Within r2SCAN+U, Ni₁₇O₃₂As₆ [P2/m, no. 10] is found to have a crystallographic density D_x of 5.76 g/cm3 and a signed distance to the hull of all other phases (positive above) of -7 meV atom⁻¹.
USrBa₂O₆ [P2₁/c, no. 14] was studied in r2SCAN+rVV10, where its net magnetic moment μ equals 0.00 μB/atom.
The (101) surface of Cu4HfTe4 [I-42m] was studied in the study of adsorption in HSE06 (starting from r2SCAN+rVV10's structures) (remark: at this coverage), where its H adsorption energy (HSE06) equals 0.76 eV.
Within r2SCAN, without spin-orbit coupling, over all directions, Cu₂AgAsS₄ [Pmn2₁, no. 31] is found to have a CBM effective mass of 0.15 m₀.
Within r2SCAN+rVV10, SnUTe₄ [Imm2, no. 44] is found to have a sliding energy barrier of 3.65 meV Å⁻² and a barrier height for layer gliding (at the higher-barrier gap where there are two) of 3.65 meV Å⁻².
Within GGA-PBEsol, Ni₃CoGe₄ [Pm, no. 6] is found to have a modulus of rigidity (G) of 71 GPa and a modulus of elasticity in tension of 185 GPa.
Within r2SCAN+rVV10, Sn₃AgK₃Se₈ [P4/nbm, no. 125] is found to have a calculated band gap of 1.46 eV. When it is measured, the band gap is 1.8 eV.
A zirconium-for-niobium substitution in NbS₂Br₂ [C2/m, no. 12] was studied in the study of a defect (r2SCAN+rVV10, along one configuration coordinate), where its total Huang-Rhys (HR) factor of the defect centre equals 9.3 and its room-temperature linewidth of the acceptor emission band equals 0.30 eV.
Within r2SCAN meta-GGA, Sr4Sn11IrO16 [P1] is found to have a V/N of 18.4 Å3/atom.
VTc [Pm-3m] was studied in r2SCAN meta-GGA, where its crystallographic density D_x equals 9.10 g/cm3, its signed distance to the hull of all other phases (positive above) equals -97 meV atom⁻¹, its crystal binding energy relative to isolated atoms equals 5.90 eV atom⁻¹ and its total DOS at the Fermi energy equals 0.32 per eV per atom.
Within r2SCAN+rVV10, ordered Mg₀.₈Zn₀.₂Se [Cmc2₁, no. 36] is found to have an E_form of -1.32 eV atom⁻¹.
silver(I) molybdate [Fd-3m, no. 227] was studied in G0W0@r2SCAN, where its calculated G0W0 band gap equals 3.50 eV. In the lab, Ag2MoO4 (Fd-3m) shows an optical gap of 3.38 eV (the highest of five samples, the lowest being 3.30 eV, at an unstated temperature, by diffuse reflectance, on a powder).
Within r2SCAN+rVV10, Pd₃Mo [R-3m, no. 166] is found to have a V/N of 14.8 Å3/atom.
La₅CS₄ [I4/m, no. 87] was studied in r2SCAN+rVV10, where its E_form equals -2.03 eV atom⁻¹.
Within r2SCAN meta-GGA, Fe₄₇MgGe₁₆ [I4/mmm, no. 139] is found to have a net magnetic moment μ of 1.92 μB/atom.
a Sn₂Cu₂La(112) slab [P4/nmm, no. 129] was studied in r2SCAN meta-GGA, where its work function equals 4.04 eV.